| Crystal | Symmetry | Theory | Remark | Formation energy from the elements [eV/atom] | observed |
|---|---|---|---|---|---|
| HfO2 | Pca21 | SCAN | doubtful: it includes the strain energy of another functional's geometry | -3.9 | HfO2 (P21/c): formation enthalpy -1145 kJ/mol, or -3.955 eV/atom (298 K, Barin thermochemical tables) |
| ZrSiO<sub>4</sub> | P2 | PBE | doubtful: it includes the strain energy of another functional's geometry | -3.0 | ZrSiO4 (zircon, I41/amd): formation enthalpy -2033.4 kJ/mol |